DFT results

Ba2CaTi3O9 in Amm2, -0.75% biaxial strain in the (001) plane
functional: MACE-MPA-0+D3(BJ) (machine-learned potential)
V/N: 12.4 Å³ per atom

NaSr₂SiI in P4mm
functional: HSE
calculated VBM–CBM gap: 0.27 eV

w-indium mononitride
functional: GGA-PBE
V/N: 16.3 Å³ per atom
expt.: volume = 15.39 Å³/atom (diffraction)

HfZrNbN3 in I4mm, +3% biaxial strain in the (001) plane
functional: r²SCAN
calculated VBM–CBM gap: 0.00 eV

HfMoN2 in P3m1
functional: PET-OMat-S (machine-learned potential)
arithmetic mean of the Voigt and Reuss shear moduli: 147.4 GPa
Hill-averaged Young's modulus: 374.4 GPa
elastic stiffness coefficient c11: 404.6 GPa
elastic stiffness coefficient c12: 122.6 GPa
elastic stiffness coefficient c13: 231.2 GPa
elastic stiffness coefficient c33: 570.4 GPa

ordered W₀.₅Mo₀.₅Si₂ in C2/m, +1% uniaxial strain along [100]
functional: GGA-PBEsol
V/N: 13.5 Å³ per atom

Na₄ZnPAs in R3m
functional: revTPSS
calculated smallest direct gap: 0.996 eV

Li₁₂Sc₄SO₁₁ in Amm2
functional: GGA-PBEsol
remark: without LO-TO splitting
ω_max(Γ): 701 cm⁻¹

B₃NP₂ in Imm2, +3% biaxial strain in the (100) plane
functional: GFN1-xTB (tight binding)
V/N: 10.2 Å³ per atom

MnNiAs₂ in P3̄m1
functional: MACE-MPA-0 (machine-learned potential)
remark: not the ground state; doubtful: it relaxed to a cell whose proportions differ from the given one's by over 8%
V/N: 15.5 Å³ per atom

Nb₅C₂N₃ in Immm
functional: GGA-PBE
lattice constant a: 3.140 Å
b lattice parameter: 4.426 Å
c: 15.83 Å
crystallographic density Dx: 8.008 g/cm3
mean NN distance: 2.198 Å
minimum distance from N to its nearest neighbors: 2.213 Å

LuCoSi in Pnma
functional: GGA-PBE
V/N: 15.9 Å³ per atom